compound; space group; system; theory; remark; atomic volume [Å³/atom]; observed
Fr3CuAg2Bi2; P-1; P-1 order with 67% unlike pairs; PET-MAD-S 1.6 (machine-learned potential); -; 39.1; -
Al6NiCoPt2; Pm; -; PET-OMat-S (machine-learned potential); -; 15.1; -
HNiTe2; Pmn2_1; -; rev-vdW-DF2; doubtful: two programs disagree under rev-vdW-DF2; 20.4; -
SnTiHfS6; R-3; -; r2SCAN+D3(BJ); -; 21.7; -
V3CrP4; Pm; biaxially strained by -2% in the (001) plane; HSE06; -; 12.3; -
SrAuP; P63/mmc; -; vdW-DF3-opt2; -; 22.9; -
LiCu2TaSeS3; Imm2; -; PBEsol; -; 22.7; -
SnAlAuSe4; C2; ordered, space group I-4; SevenNet-0 (machine-learned potential); -; 26.9; -
Bi3Ga3Au4; P3m1; -; PET-OMAD-S (machine-learned potential); -; 22.9; -
NaFeF3; Cmcm; -1% uniaxial strain along [010]; LDA; -; 10.7; unstrained NaFeF3 (Cmcm): volume = 11.95 Å³/atom (300 K, diffraction)
GaAlNi2Ca; I-4m2; -; r²SCAN; -; 16.4; -
SiTe2; Pa-3; uniaxial [111] strain of +1.6%; r²SCAN; -; 26.3; -